monoclinic HfZrNiSi2 (space group #12) | DFT (r2SCAN) | formation energy: -0.93 eV per atom
L12 FePd3 | DFT (r2SCAN) | formation energy: -0.16 eV per atom [experiment: formation enthalpy = -63.99 kJ/mol (high-temperature direct synthesis calorimetry)]
orthorhombic Zr2At3Cl3 (space group #38) | r2SCAN+rVV10 | formation energy: -1.45 eV per atom
C24H16Cl4Hg2N6 (space group P-1) | r2SCAN+rVV10 | formation energy: -0.05 eV per atom
orthorhombic LiRaYS3 (space group #63) | DFT (r2SCAN) | formation energy: -2.22 eV per atom
cubic Co3Si (space group #225) | DFT (r2SCAN) | formation energy: -0.24 eV per atom
tetragonal Pt5CuP (space group #123) | DFT (r2SCAN) | formation energy: -0.28 eV per atom
cubic Mg3Pd2Ga (space group #227) | DFT (r2SCAN) | formation energy: -0.60 eV per atom